Simulation summary

[r2SCAN meta-GGA] Rh3LaB2 (P6/mmm, hexagonal): volume per atom = 14 A^3/atom; vs expt.: volume = 13.63 Å³/atom (diffraction)